Computed values

| Formula | Symmetry | System | Theory | V/N [Å^3/atom] | measured |
|---|---|---|---|---|---|
| Ir3MgN | Pm-3m | - | PET-OMat-S (machine-learned potential) | 13.8 | - |
| Janus SnSSe | - | +0.5% biaxial strain in the (0001) plane | PBE+D3(BJ) | 24.2 | - |
| rhombohedral ordered Sn₀.₁₂₅Si₀.₈₇₅ | R3m | +2% biaxial strain in the (0001) plane | GFN1-xTB (tight binding) | 23.7 | - |
| monoclinic TiHfNb₃Ru₅ | Pm | - | PBE | 15.9 | - |
| SnGe5N8 | R-3m | - | MACE-MPA-0 (machine-learned potential) | 10.8 | - |
| cubic GaBAs₂ | F4̄3m | - | MACE-MPA-0 (machine-learned potential) | 18.8 | - |
| delafossite CuTaN₂ | R3̄m | +2.4% biaxial strain in the (0001) plane | LAK | 13.3 | unstrained CuTaN2 (R-3m): volume = 12.38 Å³/atom (293 K, diffraction) |
| monoclinic ordered Sn₀.₂₅Si₀.₇₅O₂ | C2 | - | PBE | 16.4 | - |
| B2 NiMn | Pm-3m | at 10 GPa | PBEsol | 11.2 | NiMn (Pm-3m) at ambient pressure: volume = 13.23 Å³/atom (diffraction) |
| AuPt | P4/mmm | - | CHGNet 0.3.0 (machine-learned potential) | 16.9 | - |
| tetragonal Na₂La₂Si₃O₁₀ | I4/mmm | -2.4% biaxial strain in the (001) plane | PET-OMAD-S (machine-learned potential) | 10.7 | - |
| rhombohedral ordered Sc₀.₇₅Ga₀.₂₅N | R3̄m | -3.6% biaxial strain in the (0001) plane | PBEsol | 10.2 | - |
| orthorhombic Li₂Mn₂Si₂O₇ | Ama2 | - | PBE+U | 11.3 | - |
| AlSb | - | +3% biaxial strain in the (001) plane | SCAN | 30.3 | unstrained AlSb (F-43m): volume = 28.86 Å³/atom (diffraction) |
| tetragonal Fe₃Co₂Ni | P4/mmm | - | PET-OMat-S (machine-learned potential) | 11.5 | - |
| CdZnSeTe | P3m1 | - | Stillinger-Weber (force field) | 28.1 | - |
| CrCoNi2B4 | Pm | - | MACE-MPA-0 (machine-learned potential) | 8.0 | - |
| tetragonal Mg₂ZrTiO₆ | I4/m | - | r2SCAN+rVV10 | 11.3 | - |
| rhombohedral CoCO₃ | R3̄c | +1.5% uniaxial strain along [0001] | PBE | 9.6 | unstrained CoCO3 (R-3c): volume = 9.37 Å³/atom (diffraction) |
| trigonal ordered ZrSe₀.₂₅Te₁.₇₅ | P3m1 | - | LDA | 28.3 | - |
| monoclinic InGaAlN₃ | Cc | +0.8% uniaxial strain along [010] | PBE | 12.7 | - |
| W2Mo2S5Se3 | Pm | - | PBE+D3(BJ) | 18.4 | - |
| cubic Ni₂CuSn | F4̄3m | - | r2SCAN | 13.1 | Ni2CuSn (Fm-3m): volume = 13.05 Å³/atom (diffraction) |
| monoclinic AgCu₄NiSn₂ | Pm | +0.8% biaxial strain in the (010) plane | MACE-MPA-0 (machine-learned potential) | 15.1 | - |
| rhombohedral InGaO₃ | R3̄ | -1.6% biaxial strain in the (0001) plane | PBEsol | 11.0 | unstrained InGaO3 (P63/mmc): volume = 11.42 Å³/atom (diffraction) |
| hexagonal Gd2O2S | P-3m1 | - | PBEsol | 16.7 | volume = 17.15 Å³/atom (293 K, diffraction) |
| monoclinic TeSe₅ | C2 | at 4.5 GPa | PBE | 24.2 | - |
| RuFeGa2 | P4/mmm | at 6 GPa | PET-OMat-S (machine-learned potential) | 12.8 | - |
| rhombohedral Bi₂Sb₂Se₃Te₃ | R3m | +2% biaxial strain in the (0001) plane | MACE-MPA-0+D3(BJ) (machine-learned potential) | 30.5 | - |
| monoclinic TiSi₃O₈ | C2 | - | PBE | 17.4 | - |
| MnP-type PdGe | Pnma | - | PBE | 16.6 | volume = 15.75 Å³/atom (diffraction) |
| rhombohedral ordered GeTe₀.₅Se₀.₅ | R3m | -2% biaxial strain in the (0001) plane | PBEsol | 23.5 | - |